As measured, bulk Rb2PdC2 (P-3m1) has a smallest direct gap of 2.77 eV (powder, diffuse reflectance). PBEsol predicts that a (11$\bar{2}$0)-oriented surface of Rb$_{2}$PdC$_{2}$ in P$\bar{3}$m1 (film thickness 5.3 Å) has a calculated smallest valence-to-conduction band gap at the same k-point of 1.234 eV. Experiment gives bulk BiSbSe2Te (alloy, R-3m) a band gap of 0.26 eV (5 K, onset of infrared transmittance). HSE06 predicts that an atomically thin sheet of BiSbSe$_{2}$Te in R$\bar{3}$m (1 layer thick) has a calculated smallest valence-to-conduction band gap at the same k-point of 1.761 eV.